First-principles data

* Mn2FeSi in I4/mmm: DFT-LDA lowest zone-center optical phonon frequency (negative if imaginary) 171.7 cm-1
* TiRuSi in Pnma: WC theoretical band gap Eg 0.00 eV
* Sr3PbSn2O9 in P-3m1: GGA-PBEsol theoretical minimum direct band gap 0.496 eV
* Ca2In in Cmcm, at 1.5 GPa: DFT-LDA volume 28.3 A^3/atom; vs observed: Ca2In (Pnma) at ambient pressure: volume = 32.53 Å³/atom (diffraction)
* C6H8N2O3 in C2/c: HSE06+D3(BJ) theoretical minimum direct band gap 4.551 eV
* Zr2SiGeO8 in I-4m2: MACE-MPA-0+D3(BJ) (machine-learned potential) ΔHf -3.03 eV/atom
* gahnite (ZnAl2O4), +3.6% biaxial strain in the (111) plane: GGA-PBEsol conduction-band effective mass 0.32 mₑ
* BaVAs2O8 in C2/m, -0.5% biaxial strain in the (001) plane: r²SCAN total magnetic moment per atom 0.08 μB per atom
* MgTe in F-43m, at 1.5 GPa: HSE volume 32.4 A^3/atom; vs observed: MgTe (P63mc) at ambient pressure: volume = 32.42 Å³/atom (diffraction)
* Cu3Rh in P63/mmc: r²SCAN volumetric mass density 10.00 g/cm³, average nearest-neighbor distance 2.562 angstrom, lattice parameter a 5.180 angstrom, c lattice constant 4.193 angstrom, mean bond length between the Rh site and its 12 nearest neighbours 2.589 angstrom
* In7NAs6 in R3m: GGA-PBEsol volume 26.3 A^3/atom
* HfPo in P6_3/mmc: LDA+SOC near-Fermi-level density of states (DOS, window half-width ≈ 0.2 eV) 0.606 states/eV per atom, average vF 2.259 10⁵ m/s
* Mo4ReS6Te4 in R3m, at 1 GPa: r²SCAN-L near-Fermi-level density of states (DOS, window half-width ≈ 0.4 eV) 0.293 states/eV per atom
* MoSn3Te8 in P3m1: r²SCAN+rVV10 (remark: doubtful: it relaxed to a cell whose proportions differ from the given one's by over 8%) near-Fermi-level density of states (DOS, window half-width ≈ 0.4 eV) 0.574 states/eV per atom, spin polarisation of the electronic states near the Fermi level -0.05 %, maximum local spin moment 0.267 μ_B
* Sn5S7 in P-3m1, +0.8% biaxial strain in the (0001) plane: rev-vdW-DF2 near-Fermi-level density of states (DOS, window half-width ≈ 0.4 eV) 0.420 states/eV per atom, avg. in-plane stress (+ = tension) 0.607 GPa
* In4GaSb5 in R-3m, at 3 GPa: DFT-LDA theoretical band gap Eg 0.00 eV; vs observed: Ga0.2In0.8Sb (alloy, F-43m) at ambient pressure: band gap = 0.23 eV (polycrystal, 300 K, electrical and optical)